Simulation summary

| crystal | symmetry | case | experiment | theory | remark | magnetization M [μ_B/atom] |
|---|---|---|---|---|---|---|
| CdCl2-type NiCl2 | - | - | - | DFT (LDA) | - | 0.67 |
| Na4CuPdF8 | P-1 | +2.4% biaxial strain in the (001) plane | - | DFT-HSE06 | - | 0.07 |
| RuRhCo2 | Cmmm | +1.6% biaxial strain in the (001) plane, other dimensions held | - | DFT-PBE | - | 0.56 |
| barium scandium manganese oxide BaScMn4O7 | C2 | - | - | PBE+U | - | 0.00 |
| KNa2NiF5 | P4/mbm | - | - | DFT-r2SCAN | - | 0.22 |
| strontium titanium iron oxide Sr2TiFeO6 | Fm-3m | at the lattice parameters of Sr2HfFeO6 | - | DFT-PBEsol | - | 0.20 |
| NaNi4F13 | I-4 | - | - | PBE+U | - | 0.00 |
| barium nickel indium silicide BaNi4In2Si4 | I-42m | - | - | DFT-PBE | - | 0.00 |
| cesium iron sulfide CsFeS2 | Immm | under biaxial strain of +3% in the (001) plane, other dimensions fixed | - | DFT-PBEsol | - | 0.00 |
| Fe4Ir2PtNi intermetallic | C2/m | - | - | DFT-PBEsol | - | 1.44 |
| calcium nickel titanium oxide Ca3NiTiO6 | R-3c | - | - | DFT-r2SCAN | - | 0.18 |
| L11 NiCu | - | ε_[0001] = +1.5%, uniaxial | - | DFT-PBEsol | - | 0.06 |
| Ba2Mn2OSe2F2 | I4/mmm | alternating spin-up and spin-down (101) planes | - | DFT-r2SCAN | - | 0.00 |
| K4Eu2SnBi4 | Cm | - | - | PBE+U | - | 0.64 |
| sodium manganese titanium oxide NaMnTi3O8 | Cm | - | - | DFT-r2SCAN | - | 0.31 |
| L12 MnPt3 | Pm-3m | - | saturation moment per atom 1.01 μB | DFT-r2SCAN | - | 1.16 |
| Cu3Mn2SbO6 | C2/m | - | - | PBE+U | - | 0.00 |
| FePdNi6 intermetallic | P4/mmm | under biaxial strain of +3% in the (001) plane | - | DFT-PBEsol | - | 0.84 |
| Fe2CoNi intermetallic | P4/mmm | ε_[100] = -1.5%, uniaxial | - | DFT-PBEsol | - | 1.75 |
| Co3Al2GeO8 | Imm2 | ε_[100] = -2.25%, uniaxial | - | DFT-PBEsol | - | 0.10 |
| tantalum nickel carbide Ta4Ni2C | Fd-3m | - | - | DFT-PBE | - | 0.00 |
| Fe2PtNi intermetallic | I4/mmm | - | - | LAK | - | 1.75 |
| Sc2CoNbO6 | C2/m | - | - | optB88-vdW | - | 0.20 |
| A15 V3Ga | Pm-3n | - | - | WC | doubtful | 0.23 |